Calculated properties

antiperovskite Na3OBr was studied in HSE06@PBE, where its calculated band gap equals 3.4 eV.
rhombohedral Tl3SbTe3 [R3m] (+4.5% shear deformation between [1-100] and [0001]) was studied in PBEsol0, where its calculated band gap equals 1.5 eV.
Within PBE, monoclinic TaVO5 [P2_1/m] (+1% [100] uniaxial strain, lateral dimensions fixed) is found to have a calculated band gap of 1.5 eV.
Within LAK, Au8S [F-43m] (at 2 GPa) is found to have a calculated band gap of 0.0 eV.
monoclinic AgCrSnS4 [P2/m] was studied in PBEsol, where its calculated band gap equals 0.0 eV.
Within HSE06@PBE, a 2D sheet of GaSe (+3% in-plane uniaxial strain perpendicular to the shortest lattice vector) is found to have a calculated band gap of 2.3 eV.
Within LDA, InGaS2 [R3m] (on the lattice of InGaSe2) is found to have a calculated band gap of 0.3 eV.
A 2D sheet of PtS2 (in the unit cell of PtSe2) was studied in PBE, where its calculated band gap equals 1.4 eV.
rhombohedral WMoN [R3m] (pressurized to 6 GPa) was studied in r2SCAN, where its calculated band gap equals 0.0 eV.
monoclinic Si5GeN8 [Pm] (+3% [100] uniaxial strain, lateral dimensions fixed) was studied in HSE06@PBE, where its calculated band gap equals 5.3 eV.
Ga2PC2 [I4/mmm] was studied in LDA, where its calculated band gap equals 0.0 eV.
SnTi3S8 [P-4] (on the lattice of SnTi3Se8) was studied in r²SCANh, where its calculated band gap equals 2.4 eV.
Within PBE, a 2D sheet of CaH4MgO4 (in the unit cell of CaH4CdO4) is found to have a calculated band gap of 3.4 eV.
Within HSE06, a 2D sheet of Mo2SSe3 (+2% uniaxial strain along the shortest lattice vector) is found to have a calculated band gap of 1.9 eV.
α-cristobalite SiO2 [P4_32_12] (ε_[110] = -1%, uniaxial) was studied in PBE0@PBE, where its calculated band gap equals 8.0 eV. In the lab, unstrained SiO2 (phase not stated) shows a band gap of 9.0 eV (indirect).
monoclinic KY2AgO4 [C2/m] (biaxial ε∥ = -0.8%, (010) plane) was studied in HSE06@PBE, where its calculated band gap equals 3.7 eV.
Within PW91, orthorhombic GeSi3O8 [Pmmm] is found to have a calculated band gap of 3.2 eV.
Within PBE, tetragonal MgZnSe2 [P-4m2] is found to have a calculated band gap of 1.8 eV.
trigonal ScCu2GaO4 [P-3m1] (ε_[0001] = +1.6%, uniaxial) was studied in PBE, where its calculated band gap equals 1.0 eV.
hexagonal CdTe was studied in r2SCAN, where its calculated band gap equals 1.2 eV. Experimentally, CdTe (P63mc) has a band gap of 1.47 eV (film, UV-Vis absorption).
Within PBE, tetragonal ZnSn2PbO4 [I4mm] is found to have a calculated band gap of 1.4 eV.
monoclinic CoNi3Ge2Si2 [Pm] (biaxial ε∥ = +1.5%, (001) plane) was studied in r2SCAN, where its calculated band gap equals 0.0 eV.
4H-SiC (+1% [0001] uniaxial strain, lateral dimensions fixed) was studied in GW (G₀W₀@PBE), where its calculated band gap equals 3.0 eV. In experiments on unstrained SiC (4H, P63mc), the band gap is 3.2 eV (298 K).
tetragonal NiCu2Zn [P4/mmm] (ε_[001] = -1.5%, uniaxial) was studied in PBEsol, where its calculated band gap equals 0.0 eV.
TaSbCl [P3m1] (at 8 GPa) was studied in rev-vdW-DF2, where its calculated band gap equals 0.0 eV.
Within PBEsol+D3, ilmenite CdSnO3 [R-3] (-1.5% biaxial strain in the (0001) plane, other dimensions held) is found to have a calculated band gap of 1.1 eV. In experiments on unstrained CdSnO3 (ilmenite, R-3), the band gap is 3.07 eV.
SnSi7 [Pm] (-1.5% biaxial strain in the (001) plane) was studied in HSE06@PBE, where its calculated band gap equals 0.7 eV.
monoclinic IrCu3Al8 [C2] was studied in PBE, where its calculated band gap equals 0.0 eV.
Within HSE06@PBE, trigonal InAl2As3 [P3m1] is found to have a calculated band gap of 1.3 eV.
trigonal Hg4SSe3 [P3m1] (biaxial ε∥ = +2.4%, (0001) plane) was studied in HSE06, where its calculated band gap equals 0.0 eV.
Within HSE06, Hf2ZrTiSe8 [I-42m] is found to have a calculated band gap of 1.0 eV.
Within HSE03, a 2D sheet of WPtSe4 is found to have a calculated band gap of 0.0 eV.